DFT results

DFT (PBEsol) run on Cs₂BaZrS₄ (P3̄m1) finished: density of states within about 0.2 eV of the Fermi level = 0.958 states/eV per atom
DFT (PBE) run on NbVCSi (P4/mmm) finished: density of states within about 0.2 eV of the Fermi level = 0.668 states/eV per atom, mean Fermi velocity = 4.327 10⁵ m/s
DFT (PBEsol) run on ScVAlC (P6̄m2), -2% axial strain in the [112̄0] direction finished: density of states within about 0.2 eV of the Fermi level = 0.513 states/eV per atom, energy relative to the unstrained cell = 4.012 meV/atom, uniaxial stress, positive in tension = -4.598 GPa
SCAN run on Ca2ZrRuO6 (Fm-3m) finished: density of states within about 0.2 eV of the Fermi level = 0.577 states/eV per atom, largest spin moment on one atom = 0.000 μB
revPBE run on ordered Zr₀.₄Ti₀.₆N (R3̄m), under 3 GPa finished: density of states within about 0.2 eV of the Fermi level = 0.389 states/eV per atom
DFT-LDA run on fcc Pt finished: density of states within about 0.2 eV of the Fermi level = 1.760 states/eV per atom, mean Fermi velocity = 4.399 10⁵ m/s
r2SCAN meta-GGA run on TiSi (Cmmm) finished: density of states within about 0.2 eV of the Fermi level = 0.497 states/eV per atom
PBE+rVV10L run on HfTe₂ (P3̄m1), +2% (0001) biaxial strain finished: density of states within about 0.2 eV of the Fermi level = 0.244 states/eV per atom, mean Fermi velocity = 4.053 10⁵ m/s, energy relative to the unstrained cell = 5.579 meV/atom, mean in-plane stress, positive in tension = 1.507 GPa
DFT-LDA run on rock-salt CrN (Fm-3m) (remark: not the ground state) finished: density of states within about 0.2 eV of the Fermi level = 1.314 states/eV per atom, mean Fermi velocity = 2.169 10⁵ m/s, spin polarisation near the Fermi level = 66.92 %, largest spin moment on one atom = 2.057 μB; vs experimental value: ordered moment = 2.4 μB (for Cr, in the orthorhombic phase below the Néel point, by neutron diffraction)
r2SCAN meta-GGA run on BiSi₃ (Im3̄m) finished: density of states within about 0.2 eV of the Fermi level = 0.526 states/eV per atom
rev-vdW-DF2 run on Ni₂OSI₂ (Pmm2), +2.4% shear, axes [010] and [001] finished: density of states within about 0.2 eV of the Fermi level = 0.553 states/eV per atom, energy relative to the unstrained cell = 0.132 meV/atom, shear stress = 0.082 GPa
revPBE run on LiY₃Pd₂Zn₂ (R3̄m) finished: density of states within about 0.2 eV of the Fermi level = 1.030 states/eV per atom